| crystal | symmetry | case | theory | remark | result | measured |
|---|---|---|---|---|---|---|
| TaNbN2 | P321 | - | GGA-PBE | - | near-Fermi-level density of states (DOS, window half-width ≈ 0.4 eV) 0.130 states/eV per atom | - |
| orthorhombic Ge2O6Sn | C222 | on the lattice of TiGe2O6 | GGA-PBEsol | without LO-TO splitting | highest phonon wavenumber at q = 0 (without LO–TO splitting) 1032 1/cm | - |
| orthorhombic HfVW | Imma | - | MS2 | - | near-Fermi-level density of states (DOS, window half-width ≈ 0.2 eV) 1.187 states/eV per atom | - |
| In4NSb3 | Amm2 | - | LAK | - | near-Fermi-level density of states (DOS, window half-width ≈ 0.2 eV) 0.247 states/eV per atom | - |
| hexagonal AlBN2 | P-6m2 | at 2 GPa | PW91 | - | electron effective mass 0.68 mₑ | - |
| Ru6PtNi | P-6m2 | - | MACE-MPA-0 (machine-learned potential) | - | V/N 13.7 Å3/atom | - |
| FeSi-type RuSi | - | - | LDA | - | V/N 12.8 Å3/atom | - |
| α-O3W | P4/nmm | -1% biaxial strain in the (001) plane | GGA-PBE | - | V/N 14.0 Å3/atom | unstrained O3W (P4/nmm): volume = 13.83 Å³/atom (diffraction) |
| rhombohedral Ga2GeTe4 | R-3m | - | r²SCAN+D3(BJ) | - | near-Fermi-level density of states (DOS, window half-width ≈ 0.2 eV) 0.408 states/eV per atom | - |
| HfFe6Ge6 | P6/mmm | no spin | GGA-PBE | doubtful | near-Fermi-level density of states (DOS, window half-width ≈ 0.4 eV) 1.366 states/eV per atom | - |
| Cd3SeTe2 | Cm | - | Stillinger-Weber (force field) | - | V/N 31.8 Å3/atom | - |
| tetragonal ordered Ba0.5Sr0.5O | P4/mmm | - | GGA-PBE | - | formation energy -2.56 eV/atom | - |
| Li3Zn | Fm-3m | - | PET-OMAD-S (machine-learned potential) | - | lowest zone-centre optic mode frequency (negative when imaginary) 180.7 1/cm | - |
| tetragonal N2Se2VW | P4/mmm | +3% biaxial strain in the (001) plane, other dimensions held | PBE+D3(BJ) | - | mean distance to the closest neighbouring atom 2.248 Å; minimum first-shell distance around Se 2.594 Å; distance from Se to its farthest first-shell neighbor 2.935 Å | - |
| CrAuAg | Cmcm | - | GGA-PBE | - | V/N 17.1 Å3/atom | - |
| α-Si2Sr | - | - | PET-OMat-S (machine-learned potential) | - | formation energy -0.34 eV/atom | Si2Sr (I41/amd): formation enthalpy = -120.9 kJ/mol (298 K, Knudsen effusion mass spectrometry and weight loss) |
| orthorhombic BaN8Si6 | Imm2 | +1% biaxial strain in the (100) plane | GGA-PBE | - | V/N 12.4 Å3/atom | - |
| hexagonal OsSi | P63/mmc | started as wurtzite | GGA-PBEsol | doubtful | near-Fermi-level density of states (DOS, window half-width ≈ 0.2 eV) 0.434 states/eV per atom | - |
| monoclinic ordered Mo0.5W0.5Te2 | C2/m | +3.6% uniaxial strain along [010], other dimensions held | LDA | - | harmonic average of the effective mass of holes over crystal directions 1.187 mₑ | - |
| InGa2N3 | P63mc | -0.5% biaxial strain in the (0001) plane | GGA-PBE | - | harmonic average of the effective mass of holes over crystal directions 0.239 mₑ; strain energy E_s 0.694 meV/atom; mean in-plane stress σ_∥ (positive = tensile) -1.562 GPa | - |
| Ge2SiN4 | Pm | +1% uniaxial strain along [010] | PET-OMAD-S+D3(BJ) (machine-learned potential) | - | strain energy E_s 1.368 meV/atom; axial stress under uniaxial loading (tensile positive) 3.795 GPa | - |
| orthorhombic GeN4Si2 | Imma | -1.6% biaxial strain in the (001) plane | GGA-PBE | - | mean in-plane stress σ_∥ (positive = tensile) -8.692 GPa | - |
| monoclinic Fe2NiPt | P2/m | - | MACE-MPA-0 (machine-learned potential) | - | Voigt–Reuss–Hill shear modulus 70.98 GPa; isotropic Young's modulus in the Voigt–Reuss–Hill (VRH) scheme 190.5 GPa; ν_H 0.342; longitudinal acoustic velocity (polycrystalline average) 5.006 km s⁻¹; shear sound speed (polycrystalline) 2.455 km s⁻¹; Debye temperature Θ_D from the average sound velocity 350.2 K | - |
| monoclinic ordered HgS0.25Se0.5Te0.25 | Cm | - | PET-OMAD-S (machine-learned potential) | without LO-TO splitting | highest phonon wavenumber at q = 0 (without LO–TO splitting) 245 1/cm | - |